| Formula | Symmetry | System | Functional | Remark | Result | experiment |
|---|---|---|---|---|---|---|
| beta-Si3N4 | - | [0001]–[11-20] shear strain: +3.38% | LDA | - | calculated E_g (direct) 4.389 eV | unstrained Si3N4 (Fd-3m): band gap 4.85 eV (powder, soft X-ray emission and absorption) |
| intermetallic Nb2RuAg | P4/mmm | - | HISS | - | calculated energy gap 0.00 eV | - |
| intermetallic ZrTi2Mo | P4/mmm | - | LAK | - | density of electronic states g(E) within roughly 0.2 eV on either side of the Fermi level 1.537 states/eV per atom; average v_F 2.649 10⁵ m/s | - |
| intermetallic SrZn2Ag3 | P6/mmm | - | r2SCAN | - | out-of-plane (c-axis) ρλ product 9.147 10⁻¹⁶ Ω m² | - |
| LaInO3 (lanthanum indium oxide) | P63/mmc | - | HSE06 | - | calculated energy gap 3.66 eV | - |
| hexagonal LiO | - | [0001]–[11-20] shear strain: +3% | PBE0 | - | calculated energy gap 5.12 eV | unstrained LiO (P63/mmc): optical gap 3.0 eV (powder, 295 K, UV/Vis diffuse reflectance) |
| ZnSe (zinc selenide) | Cm | - | r2SCAN | - | unit-cell edge length a 6.930 Å; lattice parameter b 4.003 Å; c 10.11 Å; crystallographic density D_x 5.268 g/cm^3; mean nearest-neighbour (NN) spacing 2.453 Å; average distance from Zn to its 4 nearest neighbors 2.454 Å | ZnSe (cubic, F-43m): density 5.266 g/cm³ (300 K) |
| LuCuO2 (lutetium copper oxide) | R-3m | under biaxial strain of +2% in the (10-10) plane | r2SCAN | - | lowest Γ-point phonon frequency excluding acoustic modes (imaginary reported as negative) 111.4 cm-1 | - |
| intermetallic ZrNi6Al | P4/mmm | (110) in-plane biaxial strain of +3%, no out-of-plane cell relaxation | MACE-MPA-0 (machine-learned potential) | - | strain energy 26.08 meV atom⁻¹; mean in-plane stress σ_∥ (positive = tensile) 10.60 GPa | - |
| intermetallic SrCu2Ga3 | P6/mmm | - | HSEsol | - | calculated energy gap 0.00 eV | - |
| YWN3 | R3c | - | r2SCAN | without LO-TO splitting | highest-frequency Γ mode without LO–TO splitting 984 cm-1 | - |
| MgCa3C4N8 | R-3m | - | PBEsol | - | harmonic mean of the directional hole effective masses 0.881 m0; Hill-averaged shear modulus G_H 21.49 GPa; E_Hill 59.16 GPa; elastic tensor component C11 111.2 GPa; elastic tensor component C12 39.84 GPa; elastic tensor component C13 57.89 GPa | - |
| Al3P2As | P-4m2 | at a pressure of 1 GPa | r2SCAN | without LO-TO splitting | highest-frequency Γ mode without LO–TO splitting 480 cm-1 | - |
| intermetallic Ta4Nb | R-3m | - | HSE03 | - | calculated energy gap 0.00 eV | - |
| intermetallic Zr2CuAl | I4/mmm | - | TM | - | density of electronic states g(E) within roughly 0.2 eV on either side of the Fermi level 0.650 states/eV per atom; average v_F 3.373 10⁵ m/s | - |
| CdPb3Se4 | Pm-3m | - | LDA | - | calculated energy gap 0.00 eV | - |
| intermetallic LaRh3Ga2 | P6/mmm | - | HISS+SOC | doubtful | density of electronic states g(E) within roughly 0.2 eV on either side of the Fermi level 0.436 states/eV per atom | - |
| RuCoPbO6 (ruthenium cobalt lead oxide) | P312 | at a pressure of 2 GPa | HSEsol | doubtful | calculated energy gap 1.05 eV | - |
| Ti2ZrSSe5 | P3m1 | - | LDA | doubtful: it includes the strain energy of another functional's geometry | ΔH_f -1.25 eV/atom | - |
| LuScCF2 | C2/m | - | HSE06+D3(BJ) | - | volume 13.6 A^3/atom | - |
| intermetallic BaMgCu2Al2 | P-3m1 | - | HSE06 | - | incompressibility 50 GPa | - |
| intermetallic MoWAu10 | C2/m | - | HSE06 | - | volume 17.6 A^3/atom | - |
| Ba4P2ClBr | P2/m | - | HSE06 | - | calculated E_g (direct) 1.906 eV | - |
| intermetallic Ba2SrMg | F-43m | - | LAK | doubtful | density of electronic states g(E) within roughly 0.2 eV on either side of the Fermi level 0.863 states/eV per atom; average v_F 2.525 10⁵ m/s | - |
| intermetallic CoNiCuSn2 | P3m1 | - | PET-OMat-S (machine-learned potential) | - | Hill-averaged shear modulus G_H 48.63 GPa; E_Hill 128.7 GPa; elastic tensor component C11 194.3 GPa; elastic tensor component C12 111.7 GPa; elastic tensor component C13 67.81 GPa; elastic tensor component C33 210.6 GPa | - |
| AuRaSeF | P4/nmm | - | r2SCAN | - | volume 23.5 A^3/atom | - |
| Nb2VRh | P4/mmm | - | PET-OMAD-S (machine-learned potential) | - | lowest Γ-point phonon frequency excluding acoustic modes (imaginary reported as negative) 114.5 cm-1 | - |
| Al2Ga2Ba2Se7S | Cm | - | LDA | doubtful: it includes the strain energy of another functional's geometry | excess enthalpy over a mechanical mixture of P4/nbm BaGaAlS4 and P4/nbm BaGaAlSe4 2.040 meV atom⁻¹ | - |
| MoTaCN | Pmn21 | - | mBEEF | doubtful: it includes the strain energy of another functional's geometry | ΔH_f -0.41 eV/atom | - |
| Lu6P3TeSe2 | C2/m | - | LDA (VWN) | - | calculated energy gap 0.00 eV | - |
| AlMn2B2 MAB phase | - | under biaxial strain of +1% in the (001) plane | LDA | - | calculated energy gap 0.00 eV | unstrained AlMn2B2 (Cmmm): band gap 0 eV (metallic, no gap) |
| Zn2HgSe2Te | Cm | - | r2SCAN | - | minimum first-shell coordination distance d_min of Se 2.458 Å; longest Se bond length in the first coordination shell 2.626 Å | - |